Computed values

With GGA-PBEsol, we obtain for an ultrathin sheet of Ga2SeTe2 a density of electronic states g(E) within roughly 0.2 eV on either side of the Fermi level of 0.374 states/eV per atom. Calculations on SnBiF (space group P-6m2) with WC (remark: without LO-TO splitting) yield a highest phonon wavenumber at q = 0 (without LO–TO splitting) of 111 cm-1. With PBE+U, we obtain for GdPbBi (space group I41/amd) a volume of 30.2 Å3/atom. With BLYP, we obtain for RhCo4Ni (space group P3m1) a density of electronic states g(E) within roughly 0.2 eV on either side of the Fermi level of 1.227 states/eV per atom, a spin polarization ratio near the Fermi energy of -48.06 % and a largest local spin magnetic moment μ_spin of 1.698 μB. With SevenNet-0 (machine-learned potential), we obtain for ordered Ba0.5Ca0.5FCl (space group P4mm) a bulk modulus of 45 GPa. Calculations on CuAl2O2S2 (space group Imma) (ε_[010] = +1%, uniaxial) with GGA-PBEsol yield a theoretical E_gap of 0.00 eV. Calculations on PbSn3O4 (space group Cm) (at 2 GPa) with rev-vdW-DF2 yield a unit cell dimension a of 4.995 angstrom, a unit-cell parameter b of 4.714 angstrom, a c of 11.69 angstrom, a volumetric mass density of 7.568 g cm⁻³ and an avg. NN distance rNN of 2.173 angstrom. With MACE-MPA-0+D3(BJ) (machine-learned potential), we obtain for BiSbTe3 (space group R3m) a volume of 32.7 Å3/atom. Calculations on BaInAs (space group P3m1) with SevenNet-0+D3(BJ) (machine-learned potential) yield a single-crystal elastic constant C44 of 16.10 GPa. Calculations on TaVS5 (space group I4mm) (at 3 GPa) with GGA-PBEsol yield a volume of 29.4 Å3/atom. With LDA, we obtain for In2Al4N5Sb (space group P3m1) (under biaxial strain of +1% in the (0001) plane) a density of electronic states g(E) within roughly 0.4 eV on either side of the Fermi level of 0.120 states/eV per atom, an energy relative to the unstrained structure of 2.850 meV/atom and a mean in-plane stress (negative in compression) of 3.166 GPa. With GGA-PBEsol, we obtain for CoNi4Cu5 (space group P-6m2) (+1.5% biaxial strain in the (0001) plane) a unit cell dimension a of 2.503 angstrom, a c of 20.35 angstrom, a volumetric mass density of 9.197 g cm⁻³, an avg. NN distance rNN of 2.493 angstrom, a minimum distance from Cu to its nearest neighbors of 2.491 angstrom and a longest Cu bond length in the first coordination shell of 2.513 angstrom. With GGA-PBE, we obtain for 4H-Ge (under biaxial strain of -1% in the (0001) plane) a volume of 23.6 Å3/atom. In experiments on unstrained Ge (Fd-3m), the volume is 22.63 Å³/atom (diffraction). Calculations on rutile-type FeF2 (applied [110]–[001] shear of +1.12%) with r²SCAN+rVV10 yield a largest local spin magnetic moment μ_spin of 3.408 μB. Measurements on unstrained FeF2 (P42/mnm) find an ordered moment of 4.05 μB (for Fe, at a low temperature). Calculations on Cs3BrI2 (space group P4/mmm) (under biaxial strain of +0.5% in the (001) plane) with MACE-MPA-0 (machine-learned potential) (remark: without LO-TO splitting) yield a highest phonon wavenumber at q = 0 (without LO–TO splitting) of 116 cm-1. Calculations on HgCoO2 (space group R3m) with GGA-PBEsol (remark: not the ground state) yield a volume of 13.6 Å3/atom. Calculations on NaAsSSe (space group R3m) with GGA-PBE yield a conduction-band effective mass of 0.18 m_e. With CHGNet 0.3.0 (machine-learned potential), we obtain for ordered Cd0.5Zn0.5Se (space group P-4m2) a min. optical phonon freq. at Γ (imag. as negative) of 37.97 cm-1. With GGA-PBE, we obtain for Si (space group C2/m) a bulk modulus of 81 GPa. As measured, Si (diamond, Fd-3m) has a bulk modulus of 99 GPa. With MACE-MPA-0+D3(BJ) (machine-learned potential), we obtain for LiNbO3 (space group C2/m) (-1% biaxial strain in the (001) plane) a volume of 11.8 Å3/atom. Experiment gives unstrained LiNbO3 (R3c) a volume of 10.63 Å³/atom (293 K, diffraction). Calculations on Ru2CoNiSi8 (space group R3m) with GGA-PBE yield a unit cell dimension a of 3.829 angstrom, a c of 39.96 angstrom, a volumetric mass density of 5.347 g cm⁻³ and an avg. NN distance rNN of 2.366 angstrom. With HSE06@PBE, we obtain for an ultrathin sheet of As2Se3 an E_vac − E_CBM of 4.53 eV. Calculations on PdNiSi2 (space group P21/m) with GGA-PBEsol yield a volume of 13.3 Å3/atom. Calculations on omega-phase Ti with GGA-PBE yield a density of electronic states g(E) within roughly 0.2 eV on either side of the Fermi level of 0.950 states/eV per atom, an average vF of 2.336 10⁵ m/s, an arithmetic mean of the Voigt and Reuss shear moduli of 64.06 GPa, a Hill-averaged Young's modulus of 162.8 GPa, a νH of 0.271 and an aggregate compressional wave velocity VP of 6.640 km s⁻¹. Experiment gives it a shear modulus of 60 GPa (polycrystal, resonant ultrasound) and a Young's modulus of 152 GPa (polycrystal, resonant ultrasound). Experiment gives Ti (P63/mmc) a Poisson's ratio of 0.34 (>99% pure) and a longitudinal speed of sound of 6000 m/s, or 6 km/s (293 K). With GGA-PBEsol, we obtain for Pb3SSeTe (space group Imm2) (remark: doubtful: the gap is so narrow that the bands may be crossed or inverted) a theoretical E_gap of 0.14 eV. Calculations on rock salt NbN (keeping the ZrN lattice) with GGA-PBE yield a density of electronic states g(E) within roughly 0.2 eV on either side of the Fermi level of 0.561 states/eV per atom, an average vF of 7.246 10⁵ m/s, an arithmetic mean of the Voigt and Reuss shear moduli of 88.80 GPa, a Hill-averaged Young's modulus of 228.3 GPa, a single-crystal elastic constant C11 of 355.3 GPa and a single-crystal elastic constant C12 of 88.11 GPa. In experiments on unstrained NbN (Fm-3m), the shear modulus is 165 GPa (Voigt average of elastic constants measured by neutron scattering), the C11 is 608 GPa (295 K, neutron scattering) and the C12 is 134 GPa (295 K, neutron scattering). In experiments on unstrained NbN (cubic, Fm-3m), the Young's modulus is 360 GPa (298 K). Calculations on BiTaSe4 (space group Cm) with PBE+D3(BJ) yield a unit cell dimension a of 12.43 angstrom, a unit-cell parameter b of 3.620 angstrom, a c of 6.777 angstrom, a volumetric mass density of 7.816 g cm⁻³, an avg. NN distance rNN of 2.626 angstrom and an angle β between the conventional lattice vectors a and c of 100.5 degrees. With GGA-PBEsol, we obtain for KAsO2 (space group R-3m) a conduction-band effective mass of 0.37 m_e. With AM05, we obtain for TiSiC2 (space group P63mc) (remark: without LO-TO splitting) a highest phonon wavenumber at q = 0 (without LO–TO splitting) of 802 cm-1. Calculations on BeZnO2 (space group P3m1) (ε_[1-100] = -0.5%, uniaxial) with GGA-PBE yield a min. optical phonon freq. at Γ (imag. as negative) of 178.6 cm-1 and a mean clamped-ion dielectric constant of 3.853. Calculations on PdCoNi2 (space group F-43m) with EAM (force field) yield a single-crystal elastic constant C11 of 128.4 GPa, a single-crystal elastic constant C12 of 144.5 GPa and a single-crystal elastic constant C44 of 87.59 GPa. With GGA-PBEsol, we obtain for KLaSn2Te6 (space group P4/mmm) a formation enthalpy of -0.53 eV per atom.